Calculated properties

- NbWSi4 in Cmmm, #65: DFT-r2SCAN ρ 7.704 g/cm³, ⟨dNN⟩ 2.649 Å, unit-cell edge length a 4.585 Å, unit cell dimension b 7.980 Å, lattice constant c 4.584 Å, mean bond length between the Nb site and its 10 nearest neighbours 2.652 Å
- molybdenum (Mo) in I4/mmm, #139: PET-OMat-S (machine-learned potential) volume 16 Å3/atom [experiment: Mo (Im-3m): volume = 15.57 Å³/atom (diffraction)]
- HfZrC2 in P4/mmm, #123: DFT-r2SCAN volume 13 Å3/atom
- Cu3Au-type Pt3Zn, lattice parameters set to Pt3Ag values: PET-OMAD-S (machine-learned potential) lowest zone-center optical phonon frequency (negative if imaginary) 100.2 1/cm